PBE+U gives Ca2CoF6 (space group Cmce) a lattice constant a of 16.16 Å, a lattice constant b of 5.452 Å and a lattice constant c of 5.445 Å.
DFT (PBEsol) gives AlBN2 (space group P3m1) ((0001) in-plane biaxial strain of -1%) a lattice constant a of 2.823 Å, a lattice constant c of 4.682 Å, a density of 3.383 g/cm³, a mean distance to the nearest neighbour of 1.636 Å, a shortest distance from Al to its first shell of neighbours of 1.792 Å and a longest distance from Al to its first shell of neighbours of 1.890 Å.
GFN1-xTB (tight binding) predicts that GaAlP2 (space group R3m) ([1-100] axis strained uniaxially by +1.5%) has a volume of 22.1 Å³ per atom.
DFT (PBEsol) predicts that CdSc2S4 thiospinel has a lowest optical phonon at the zone centre (negative if imaginary) of 82.39 cm⁻¹ and a birefringence (extraordinary less ordinary index) of 0.000.
DFT (r2SCAN) predicts that cubic PbZrO3 (space group Pm-3m) has a Poisson's ratio (Hill average) of 0.286, a longitudinal speed of sound in a polycrystal of 5.980 km/s, a transverse speed of sound in a polycrystal of 3.276 km/s and an elastic Debye temperature of 446.8 K.
When CuGaO2 (R-3m) is measured, the volume is 11.32 Å³/atom (diffraction). MACE-MPA-0 (machine-learned potential) gives copper(I) gallium oxide (space group P4/mmm) a volume of 10.5 Å³ per atom.
SevenNet-0 (machine-learned potential) gives CrNO4 (space group Cmcm) (remark: doubtful: it relaxed to a cell whose proportions differ from the given one's by over 8%) a shear modulus (Hill average) of 16.17 GPa, a Young's modulus (Hill average) of 43.73 GPa, a Poisson's ratio (Hill average) of 0.352, a longitudinal speed of sound in a polycrystal of 4.881 km/s, a transverse speed of sound in a polycrystal of 2.333 km/s and an elastic Debye temperature of 340.1 K.
SevenNet-0 (machine-learned potential) predicts that VZn3 (space group Pm-3m) has a lowest optical phonon at the zone centre (negative if imaginary) of 144.2 cm⁻¹.